- PbSr [Cmcm], (010) facet, thickness t = 12.4 Å: DFT (r2SCAN) mean density of states in a window of roughly ±0.2 eV centred on EF 0.367 states/eV per atom
- CuScS2 [P3m1], (11-20) facet, thickness t = 9.4 Å: PW91 (remark: doubtful: it includes the strain energy of another functional's geometry) γ_surf 0.68 J m-2
- TiRu [R-3m]: DFT-PBEsol volume per atom 14.1 Å^3/atom [measured: TiRu (Pm-3m): volume = 14.42 Å³/atom (diffraction)]
- Ga3PAs2 [P3m1], neutral missing phosphorus atom (site 2 of 2), pure-element reservoirs, 36-atom supercell: PET-OMat-S (machine-learned potential) formation enthalpy 3.15 eV
- antiperovskite Sr3PbO [Pm-3m]: DFT-PBE volume per atom 28.1 Å^3/atom [measured: volume = 27.32 Å³/atom (diffraction)]
- alpha-cristobalite-like carbon dioxide [P41212], (101) facet, thickness t = 9.9 Å: HSE03 EA 4.24 eV
- ordered Mg0.75Zn0.25O, (100)-oriented slab, thickness ≈ 8 Å, Sn substituted for the outermost Mg: HSE06@PBE calculated lowest direct bandgap 2.886 eV
- 3C-SiC [F-43m]: DFT (LDA) calculated largest energy gap near the Fermi level 1.294 eV, calculated E_LUMO − E_HOMO 1.294 eV [measured: band gap = 2.4 eV (3C, indirect, low temperature)]
- nickel trialuminide (NiAl3) [R-3m], (11-20) facet, thickness t = 4.3 Å: DFT-PBEsol workfunction 4.16 eV
- ordered In0.25Al0.75As [Cm], (010) facet, thickness t = 8.2 Å: DFT-PBEsol mean nearest-neighbor separation 2.453 angstrom, extent of the slab's atomic coordinates along the surface normal 6.827 angstrom, minimum nearest-neighbour distance 2.409 angstrom
- ordered GaSe0.75S0.25 [Cm], free-standing 2D crystal, 1 layer thick: rev-vdW-DF2 (remark: doubtful) ionization energy 6.07 eV
- zinc blende ZnS [F-43m], (110) facet, thickness t = 3.8 Å: DFT-PBE ionization energy 6.03 eV [measured: ionisation energy = 7.5 eV ((110) face, photoemission)]